DFT results

Ag<sub>2</sub>HgBr<sub>4</sub> (silver tetrabromomercurate(II)) (P-42m)
functional: DFT-r2SCAN
ρ: 5.42 g/cm³
energy above the convex hull of competing phases: 34 meV atom⁻¹
atomization energy per atom: 2.12 eV/atom

Cs<sub>2</sub>TeS<sub>2</sub> (Cmc2<sub>1</sub>)
functional: DFT-HSE06
calculated minimum direct band gap: 2.10 eV
calculated E<sub>gap</sub> with SO coupling: 2.06 eV

LiNiB (Cmcm)
functional: DFT-r2SCAN
ρ: 3.79 g/cm³
atomization energy per atom: 4.28 eV/atom
DOS at E<sub>F</sub>: 0.43 per eV per atom

Tl<sub>2</sub>Pd<sub>3</sub>S<sub>4</sub> (Fmmm)
functional: Boltzmann transport with scattering in proportion to the density of states (r2SCAN's bands fitted to HSE06's, with spin-orbit coupling)
n-type Seebeck coefficient S (n = 10²¹ cm⁻³, T = 600 K, τ⁻¹ ∝ DOS): -45 μV/K
p-type Seebeck coefficient S (p = 10²¹ cm⁻³, T = 600 K, τ⁻¹ ∝ DOS): 21 μV/K

CsInO<sub>2</sub> (R-3m)
functional: r2SCAN+rVV10
calculated band gap: 2.8 eV

NdTaO<sub>4</sub> (neodymium orthotantalate) (P2<sub>1</sub>/c)
functional: DFT-r2SCAN
high-frequency dielectric constant ε<sub>∞</sub>: 4.66
lowest zone-centre optical mode frequency: 47 cm⁻¹
ω<sub>max</sub>(Γ) with LO–TO splitting: 862 cm⁻¹
average frequency ω<sub>avg</sub> of the polar lattice vibrations: 124 cm⁻¹
lab value: NdTaO4 (M-type fergusonite, I2/a, C2/c): electronic permittivity = 4.57 (ceramic, 300 K, infrared reflectivity fit)

Ta<sub>3</sub>NiH (P4<sub>2</sub>/mmc)
functional: DFT-r2SCAN
ρ: 14.64 g/cm³
energy above the convex hull of competing phases: 214 meV atom⁻¹
atomization energy per atom: 6.20 eV/atom
DOS at E<sub>F</sub>: 0.94 per eV per atom

BaPb<sub>2</sub>S<sub>3</sub> (I4/mmm)
functional: r2SCAN+rVV10
formation energy: -1.2 eV/atom